crystal & symmetry & case & method & remark & calculated energy band gap [eV] & lab value \\
\hline
orthorhombic Cs2AuCl & Cmcm & biaxially strained by +2.4% in the (001) plane, cell otherwise fixed & DD-r²SCANH & - & 1.8 & - \\
hexagonal GaTe & P63/mmc & [11-20]–[1-100] shear strain: +5.4% & DFT (LDA) & - & 0.0 & GaTe (P63/mmc): smallest direct gap = 1.45 eV (film, optical transmission) \\
monoclinic Mg2Cd2Se3Te & Pm & - & hybrid DFT (HSE06) & - & 1.9 & - \\
tetragonal WGe2 & I4/mmm & +2% (001) biaxial strain & hybrid DFT (HSE06) & - & 0.0 & - \\
trigonal KNaAg2Te2 & P-3m1 & - & r²SCANh & - & 1.4 & - \\
Ca4Au2AsP & P2/m & - & DFT (LDA) & doubtful: the gap is so narrow that the bands may be crossed or inverted & 0.0 & - \\
ullmannite-type IrSbSe & - & - & GW (G0W0 from r²SCAN) & - & 1.6 & - \\
monoclinic ZnPbAsSb & Cc & - & HSEsol+SOC & - & 0.0 & - \\
tetragonal InGaAl2N4 & P-42m & +0.8% (110) biaxial strain & MN15 & - & 4.7 & - \\
rhombohedral CsClF6 & R-3 & - & optB88-vdW & - & 3.2 & - \\
rhombohedral CuAlO2 & R-3m & - & WC & - & 0.4 & - \\
trigonal SnSi3 & P3m1 & +0.75% (0001) biaxial strain & hybrid DFT (HSE06) & doubtful & 0.6 & - \\
Si2GeSn & Fmm2 & +1.5% uniaxial strain along [001] & OFR2 & - & 0.0 & - \\
cubic Mo6IrCu & Pm-3 & - & HISS & - & 0.0 & - \\
rhombohedral GeSi3 & R-3 & under uniaxial strain of -0.5% in the [0001] direction & DFT (r2SCAN) & - & 0.0 & - \\
trigonal Na2ThP2 & P-3m1 & - & DFT-PBEsol & - & 1.3 & - \\
rhombohedral Ge2MnSe4 & R-3m & - & r²SCAN+rVV10 & - & 0.0 & - \\
monoclinic Ga4Se3S & Cm & - & HSE06+D3(BJ) & - & 1.8 & - \\
tetragonal Cd2TeO & P-4m2 & - & hybrid DFT (HSE06) & - & 0.0 & - \\
rhombohedral In3Ga5P2As6 & R3m & - & r²SCANh+SOC & - & 0.7 & - \\
rhombohedral Mg3Hg2Se5 & R3m & - & HSE12 & - & 1.6 & - \\
tetragonal Ga2Te5 & I4/m & - & rSCAN & - & 1.3 & Ga2Te5 (I4/m): smallest direct gap = 1.36 eV (film, optical absorption corrected for scattering) \\
tetragonal NaAlSe2 & I4/mcm & - & evGW@r²SCAN & - & 4.2 & - \\
RuZn3 & Pmmm & - & hybrid DFT (HSE06) & - & 0.0 & - \\